DFT results

Task: estimate the PBE result for wurtzite CdSe (remark: without LO-TO splitting).
Answer: highest-frequency Γ mode without LO–TO splitting 175 1/cm

Q: What does PET-OMAD-S (machine-learned potential) give for Sn₂GeSi₃N₈ [Pm, no. 6] (remark: without LO-TO splitting)?
A: The highest-frequency Γ mode without LO–TO splitting is 985 1/cm.

Q: What does PET-MAD-S 1.6 (machine-learned potential) give for trigonal Te (+2.4% uniaxial strain along [0001]) (remark: without LO-TO splitting)?
A: The highest-frequency Γ mode without LO–TO splitting is 135 1/cm.
Experimentally, unstrained Te (trigonal, P3121) has a highest zone-centre phonon of 140 cm⁻¹ (300 K, Raman scattering).

Task: estimate the MACE-MPA-0 (machine-learned potential) result for TaTiN₂ [P6̄, no. 174] (remark: without LO-TO splitting).
Answer: highest-frequency Γ mode without LO–TO splitting 563 1/cm

Q: What does PBEsol give for Sn₃Si₇ [R3m, no. 160] (-2.4% biaxial strain in the (0001) plane, other dimensions held) (remark: without LO-TO splitting)?
A: The highest-frequency Γ mode without LO–TO splitting is 485 1/cm.

Task: estimate the PBE+D3(BJ) result for 1T-TaSe₂ (at 2 GPa) (remark: without LO-TO splitting).
Answer: highest-frequency Γ mode without LO–TO splitting 273 1/cm

Q: What does rigid-ion Morse (force field) give for Li₂MgZrO₄ [I4̄m2, no. 119] (-0.8% uniaxial strain along [001]) (remark: without LO-TO splitting)?
A: The highest-frequency Γ mode without LO–TO splitting is 820 1/cm.

Task: estimate the MACE-MPA-0 (machine-learned potential) result for RhCuAl₂ [P4/mmm, no. 123] (remark: without LO-TO splitting).
Answer: highest-frequency Γ mode without LO–TO splitting 333 1/cm

Task: estimate the PBE result for Ga2BAs3 [Imm2] (-2% biaxial strain in the (010) plane) (remark: without LO-TO splitting).
Answer: highest-frequency Γ mode without LO–TO splitting 594 1/cm

Q: What does PET-OMat-S (machine-learned potential) give for hexagonal close-packed Li (+1.8% shear strain between [11-20] and [1-100]) (remark: without LO-TO splitting)?
A: The highest-frequency Γ mode without LO–TO splitting is 319 1/cm.

Q: What does PBE give for a sheet of CrCl3 (remark: without LO-TO splitting)?
A: The highest-frequency Γ mode without LO–TO splitting is 366 1/cm.

Task: estimate the MACE-MPA-0 (machine-learned potential) result for MgZnO₂ [P3m1, no. 156] (+1.5% shear strain between [1-100] and [11-20]) (remark: without LO-TO splitting).
Answer: highest-frequency Γ mode without LO–TO splitting 507 1/cm